DFT results

Sc$_2$Ni$_6$Si, (100) slab, ≈8-Å-thick layer, indices in the ordered crystal's lattice basis by HSEsol → calculated energy band gap 0.00 eV
trinickel aluminide(100) surface (Pmmn), 4.0 Å thick layer by MS-PBEl → calculated energy band gap 0.00 eV [experiment: bulk Ni3Al (phase not stated): band gap 0 eV (metallic, no gap)]
Y$_3$LaO$_6$ (R-3) by r2SCAN → calculated energy band gap 4.14 eV
NbFe$_3$Ga$_2$(10-10) surface (P-3m1), 10.7 Å thick layer by PBEsol → calculated energy band gap 0.00 eV
K2Y2Si2SeS7 (P1) by HSE06 → calculated energy band gap 3.69 eV
Ti$_3$Ni$_2$Si$_4$(001) surface (C2/m), 6.8 Å thick layer by PBEsol → calculated energy band gap 0.00 eV
CaScSe$_2$(100) surface (P4/nmm), 7.9 Å thick layer by HSE06 → calculated energy band gap 0.00 eV
Cu$_2$Ga$_4$P$_2$Se$_3$S (C2) by r2SCAN+D3(BJ)-ATM → calculated energy band gap 0.68 eV
Sr$_3$In$_4$Ga$_2$ (C2/m) by optB88-vdW → calculated energy band gap 0.00 eV
YZrAs (P4/nmm) by vdW-DF-cx → calculated energy band gap 0.00 eV
Sc$_4$PtAu$_2$Zn (R-3m) by HSE06 → calculated energy band gap 0.00 eV
Zn3CdSe4 (Amm2) by HSE06 → calculated energy band gap 2.10 eV [experiment: Zn3CdSe4 (alloy, F-43m): band gap 2.46 eV (film, 15 K, photoluminescence)]
FeCoPt (I4mm), (100) surface, 6.7 Å film by HSE06 → calculated energy band gap 0.00 eV
Co$_3$GaAl$_2$ (P4/mmm) by PBEsol+DMFT → calculated energy band gap 0.00 eV
SrLaBiZrO6 (R3) by HSE06 → calculated energy band gap 4.58 eV
MgPbS$_2$(11-20) surface (R-3m), 7.8 Å thick layer by HSE06 → calculated energy band gap 2.81 eV